Calculated properties

Task: estimate the SevenNet-0 (machine-learned potential) result for KCuVN2 (potassium copper vanadium nitride) (P-4m2).
Answer: cell volume per atom 15.2 A^3/atom

Task: estimate the PBE+D3(BJ) result for SnMoS2Se2 (R3m).
Answer: cell volume per atom 20.8 A^3/atom

Task: estimate the PBE result for SiPdGe (P31m).
Answer: cell volume per atom 16.8 A^3/atom

Task: estimate the PET-OMat-S (machine-learned potential) result for K3TaBi2O9 (potassium tantalum bismuth oxide) (P4/mmm).
Answer: cell volume per atom 14.8 A^3/atom

Task: estimate the PET-OMat-S (machine-learned potential) result for HfZrCu2Si4 (hafnium zirconium copper silicide) (P4mm) (-2% biaxial strain in the (001) plane).
Answer: cell volume per atom 15.1 A^3/atom

Q: What does PBE give for ordered Sn0.125Si0.875 (R3)?
A: The cell volume per atom is 19.9 A^3/atom.

Q: What does SevenNet-l3i5 (machine-learned potential) give for LaLi2InO4 (lanthanum lithium indium oxide) (C2/m) (at 10 GPa)?
A: The cell volume per atom is 11.6 A^3/atom.

Task: estimate the PET-OMat-S+D3(BJ) (machine-learned potential) result for Yb2Ti2O7 (Fd-3m) (+3% biaxial strain in the (001) plane).
Answer: cell volume per atom 11.8 A^3/atom
Experiment gives unstrained Yb2Ti2O7 (Fd-3m) a volume of 11.48 Å³/atom (293 K, diffraction).